| Compound | Space group | System | Functional | Remark | Highest optical phonon frequency at Γ [cm⁻¹] | observed |
|---|---|---|---|---|---|---|
| hexagonal close-packed titanium | - | - | DFT (PBE) | without LO-TO splitting | 175 | - |
| AlB2-type yttrium diboride | P6/mmm | - | MACE-MPA-0 (machine-learned potential) | without LO-TO splitting | 597 | - |
| SnPb$_{2}$SSe$_{2}$ | I4mm | - | PET-OMat-S (machine-learned potential) | without LO-TO splitting | 170 | - |
| AlTa | P$\bar{3}$m1 | - | EAM (force field) | without LO-TO splitting | 219 | - |
| MoMgN$_{2}$ | P6$_{3}$/mmc | pressure: 12 GPa | DFT (PBEsol) | without LO-TO splitting | 820 | - |
| CaYGeH | P-6m2 | - | DFT (PBEsol) | without LO-TO splitting | 1209 | - |
| L12 InAg$_{3}$ | - | -1.5% biaxial (001) strain at constant perpendicular cell length | DFT (PBEsol) | without LO-TO splitting | 171 | - |
| SnGaAg | R3m | - | PET-MAD-S 1.6 (machine-learned potential) | without LO-TO splitting | 159 | - |
| trigonal trimagnesium diantimonide | - | -3% (0001) biaxial strain | DFT (PBEsol) | without LO-TO splitting | 263 | - |
| TiHfCN | P3m1 | - | DFT (PBEsol) | without LO-TO splitting | 662 | - |
| AgAl | P-3m1 | - | PET-OMAD-S (machine-learned potential) | without LO-TO splitting | 320 | - |
| HfTaN | P4/nmm | - | DFT (PBEsol) | without LO-TO splitting | 523 | - |
| silver(I) sulfide | Pn$\bar{3}$m | - | DFT (PBEsol) | without LO-TO splitting | 380 | - |
| delafossite copper(I) aluminate | R$\bar{3}$m | - | PET-OMAD-S (machine-learned potential) | without LO-TO splitting | 747 | highest zone-centre phonon 773 cm⁻¹ (delafossite 3R, powder, 300 K, Raman spectroscopy) |
| fluorite-type strontium difluoride | - | - | DFT (PBEsol) | without LO-TO splitting | 284 | highest zone-centre phonon 383 cm⁻¹ (fluorite, 300 K) |
| CsCl-type LaMg | - | - | DFT (PBEsol) | without LO-TO splitting | 204 | - |